DFT results

crystal & symmetry & system & experimental value & method & remark & result \\
\hline
CdZnO2 & P3m1 & +1.5% biaxial strain in the (10-10) plane & - & revPBE+D3 & doubtful: the gap is so narrow that the bands may be crossed or inverted & theoretical band gap 0.1 eV \\
Na$_{4}$CrNi$_{3}$O$_{8}$ & #166 & - & - & PBE+U & - & volume 10 Å³ per atom \\
W$_{2}$RuFe$_{3}$ & #40 & - & - & WC & - & net moment 0.3 μB per atom \\
Cs$_{4}$HfPbCl$_{12}$ & #166 & - & - & PET-OMat-S (machine-learned potential) & - & volume 35 Å³ per atom \\
24R-silicon carbide & #160 & uniaxial strain ∥ [1-100]: +2.4% & - & PBE & - & mean transverse strain -0.320 % \\
Fe$_{2}$Co$_{2}$Pd$_{3}$Ni & #10 & under biaxial strain of +1.6% in the (001) plane, other dimensions fixed & - & EAM (force field) & - & energy relative to the unstrained cell 7.788 meV/atom; mean in-plane stress, positive in tension 5.896 GPa \\
WTiSi$_{4}$ & #67 & - & - & PET-OMAD-S (machine-learned potential) & - & lowest optical phonon at the zone centre (negative if imaginary) 98.11 cm⁻¹ \\
ordered Ga$_{0.5}$Sc$_{0.5}$N & #12 & - & - & revPBE & - & volume 11 Å³ per atom \\
ZrO$_{2}$ (zirconium dioxide) & #137 & - & - & PBE+U & - & mean electron mass 0.80 electron masses \\
W$_{2}$MoSi$_{6}$ & #12 & (010) plane strained biaxially by +1% & - & MACE-MPA-0 (machine-learned potential) & - & energy relative to the unstrained cell 4.952 meV/atom; mean in-plane stress, positive in tension 5.795 GPa \\
TiGe$_{3}$O$_{8}$ & #71 & - & - & rigid-ion Morse (force field) & - & volume 10 Å³ per atom \\
spinel nickel germanate & - & magnetic moments reversed on every other (001) plane & - & PBEsol+U & doubtful: it includes the strain energy of another functional's geometry & energy relative to the ferromagnetic start 8.88 meV per Ni atom \\
rutile NiF2 & P42/mnm & - & ordered moment = 1.96 μB (rutile with small orthorhombic distortion below TN, single crystal, for Ni, 10 K, high-energy nonresonant magnetic x-ray diffraction) & PBE & not the ground state & largest spin moment on one atom 1.770 μB \\
Al$_{5}$InTe$_{3}$Se$_{3}$ & - & 2D sheet & - & r2SCAN & doubtful & electron affinity 3.5 eV \\
Zn$_{6}$SeS$_{2}$Te$_{3}$ & #157 & (0001) plane strained biaxially by -1.6% & - & Stillinger-Weber (force field) & - & volume 24 Å³ per atom \\
ordered WS$_{0.25}$Se$_{1.75}$ & #156 & (0001) plane strained biaxially by -2% & - & GFN1-xTB (tight binding) & - & theoretical smallest direct gap 1.707 eV \\
Co$_{2}$Cu$_{3}$ & #166 & (0001) plane strained biaxially by +3% & - & EAM (force field) & - & energy relative to the unstrained cell 16.23 meV/atom; mean in-plane stress, positive in tension 6.778 GPa \\
rutile hafnia & #136 & - & HfO2 (phase not stated): smallest direct gap = 5.9 eV & HSE06@PBE & - & theoretical smallest direct gap 5.818 eV \\
RbLaHf$_{2}$S$_{6}$ & #123 & - & - & SevenNet-l3i5 (machine-learned potential) & - & lowest optical phonon at the zone centre (negative if imaginary) -86.77 cm⁻¹ \\
Mn$_{3}$Sn$_{3}$GeO$_{8}$ & #1 & - & - & PBE+U & - & energy of formation -1.7 eV per atom \\
Mg$_{4}$SnSiO$_{8}$ & #216 & - & - & PBE+D3(BJ) & - & mean electron mass 0.32 electron masses \\
LiLa$_{4}$AgO$_{8}$ & #65 & - & - & SevenNet-0+D3(BJ) (machine-learned potential) & without LO-TO splitting & top optical phonon 663 cm⁻¹ \\
TiMo & R-3m & - & - & r2SCAN & - & density of states within about 0.2 eV of the Fermi level 1.143 states/eV per atom; mean Fermi velocity 4.198 10⁵ m/s; energy relative to the Cmmm structure 272.2 meV/atom \\
AuCuSn$_{2}$ & #146 & (0001) plane strained biaxially by +1% & - & RPBE & - & theoretical band gap 0.0 eV \\